First-principles data

Within DFT (r2SCAN), a sheet of MoSe2Te2W in Cm, No. 8 (1-layer) is found to have a calculated energy band gap of 1.38 eV. Within r2SCAN+rVV10, In2Ga3BN6 in P-6 is found to have a calculated energy band gap of 1.19 eV. Within DFT (LDA), AgSO3F in C2/m is found to have a calculated energy band gap of 2.33 eV. NbO4Ti in P4/mmm, No. 123 was studied in DFT (PBEsol), where its calculated energy band gap equals 0.00 eV. The (001) surface of As2CuO8Zn2 in P-1, No. 2 (6.3 Å thick film) was studied in r2SCAN+D3(BJ), where its calculated energy band gap equals 1.68 eV. Cr2O12TeW in P4, No. 75 was studied in DFT (PBEsol) (remark: doubtful: the gap is so narrow that the bands may be crossed or inverted), where its calculated energy band gap equals 0.02 eV. Within DFT (PBEsol), the (010) surface of HfWO4 in Cmmm (13.9 Å film) is found to have a calculated energy band gap of 0.00 eV. Within hybrid DFT (HSE06), SnGeSi2O8 in Pm is found to have a calculated energy band gap of 4.20 eV. rhombohedral YOF in R-3m was studied in DFT (LDA), where its calculated energy band gap equals 4.91 eV. When YOF (R-3m) is measured, the band gap is 7.2 eV (powder). A sheet of γ-GaSe in R3m, No. 160 (3 monolayers) was studied in HSE06@PBE, where its calculated energy band gap equals 1.95 eV. As measured, GaSe (R3m) has a band gap of 2.3 eV (film, doped, 3 layers, 77 K, Scanning tunnelling spectroscopy). Within LDA (VWN), P4Ta in P4/mmm, No. 123 is found to have a calculated energy band gap of 0.00 eV. Within DFT (PBE), the (10-10) surface of Al2NP in R-3m, No. 166 (5.5 Å thick film) is found to have a calculated energy band gap of 0.00 eV.